DFT results

La2SnBr2 (R-3m, no. 166)
functional: optPBE-vdW
mean electron effective mass: 0.39 m_e

tin(IV) fluoride (SnF4) (C2/c, no. 15), external pressure of 4 GPa
functional: rVV10
mean electron effective mass: 0.45 m_e

rubidium bromide (RbBr) (R3m, no. 160)
functional: hybrid DFT (HSE06)
mean electron effective mass: 0.39 m_e

ordered Ga0.5Al0.5P0.625As0.375 (Pmm2, no. 25)
functional: mBJ
remark: doubtful
mean electron effective mass: 0.33 m_e

BaYO6I (P312, no. 149)
functional: PBEsol+U
mean electron effective mass: 0.60 m_e

krypton (Kr) (Fm-3m, no. 225), under biaxial strain of +3% in the (111) plane
functional: r2SCAN+D3(BJ)
mean electron effective mass: 0.48 m_e
measured: unstrained Kr (solid, Fm-3m): electron mass 0.5 m_e (from Wannier series of methyl iodide impurity, impurity absorption spectra)

B8 barium oxide
functional: hybrid DFT (HSE06)
mean electron effective mass: 0.55 m_e
measured: BaO (phase not stated): electron mass 0.59 m_e (600 K, Hall mobility)

CdHfSi2O7 (C2)
functional: v2-sregTM
mean electron effective mass: 0.48 m_e

ordered CdSe0.125Te0.875 (Pmm2, no. 25), fixed Hg8SeTe7 cell
functional: DFT-PBEsol
mean electron effective mass: 0.05 m_e

ordered Mg0.25Cd0.75S0.25Se0.75 (P3m1, no. 156), -4.5% (0001) biaxial strain, out-of-plane dimension fixed
functional: vdW-DF3-opt1
mean electron effective mass: 0.11 m_e

indium tantalate (InTaO4) (Cmcm, no. 63), -2.4% (001) biaxial strain, out-of-plane dimension fixed
functional: AM05
mean electron effective mass: 0.59 m_e

bismuth sulfide (Bi2S3) (P21/m, no. 11)
functional: DFT (r2SCAN)
remark: doubtful
mean electron effective mass: 0.32 m_e
measured: Bi2S3 (Pnma): electron mass 0.76 m_e (polycrystal, 3.4e+19 carriers per cm³, 295 K)

Lu8O8H7F (R3m, no. 160)
functional: hybrid DFT (HSE06)
mean electron effective mass: 0.85 m_e

ZnSnAsP (I212121, no. 24), ε_[100] = +1.2%, uniaxial
functional: OFR2
mean electron effective mass: 0.04 m_e

C10H6I6N2O2 (P-1, no. 2)
functional: TASK
remark: doubtful
mean electron effective mass: 4.47 m_e

strontium peroxide (SrO2) (C2/c, no. 15)
functional: hybrid DFT (HSE06)
remark: doubtful: the differences between the cells may be largely numerical noise or rounding
mean electron effective mass: 0.91 m_e

C12F8N4S2 (C2/m, no. 12)
functional: r2SCAN+D3(BJ)
remark: doubtful
mean electron effective mass: 2.02 m_e

C3H5N9 (P-1), at 1.5 GPa
functional: DFT (LDA)
mean electron effective mass: 1.98 m_e

MgSc2ZrO6 (R3, no. 146)
functional: MS0
mean electron effective mass: 2.02 m_e

Pb3CdS2Se2 (R3m), -2.25% biaxial strain in the (11-20) plane
functional: DFT-PBEsol
remark: doubtful
mean electron effective mass: 0.20 m_e

lithium tetraselenophosphate (Li3PSe4) (Pmn21, no. 31), under biaxial strain of -1.6% in the (010) plane
functional: DFT-PBEsol
remark: doubtful
mean electron effective mass: 0.61 m_e

Ga4TeS3 (Pm), P1 order with 39% unlike pairs
functional: rev-vdW-DF2
mean electron effective mass: 0.18 m_e

ordered HgSe0.75S0.25 (Cc, no. 9)
functional: MVS
mean electron effective mass: 0.36 m_e

C12H12S4 (P21/c), at 1 GPa
functional: TASK
remark: doubtful
mean electron effective mass: 9.22 m_e

Mg2ZnO3 (I4/mmm, no. 139), under biaxial strain of +1% in the (100) plane
functional: DFT (LDA)
mean electron effective mass: 0.28 m_e

YIn2Ga2N5 (Immm, no. 71)
functional: DFT-PBEsol
mean electron effective mass: 0.11 m_e

ordered Ba0.5Sr0.5LiP (P-3m1, no. 164)
functional: DFT (LDA)
mean electron effective mass: 0.41 m_e

MgCd2Se3 (P3m1, no. 156), fixed MgCd2S3 cell
functional: WC
mean electron effective mass: 0.11 m_e

C2H5O3Re (P21/c, no. 14), external pressure of 3 GPa
functional: r2SCAN+D3(BJ)
mean electron effective mass: 3.26 m_e

cubic barium titanate (Pm-3m, no. 221), -2.4% (001) biaxial strain, out-of-plane dimension fixed
functional: DFT (LDA)
mean electron effective mass: 0.54 m_e
measured: unstrained BaTiO3 (P4mm): electron mass 6.5 m_e

CO2 (Pa-3), at 2 GPa
functional: r2SCAN+D4
mean electron effective mass: 0.73 m_e

C6Cl4S4 (P21/c, no. 14)
functional: HSE06+D3(BJ)
mean electron effective mass: 1.34 m_e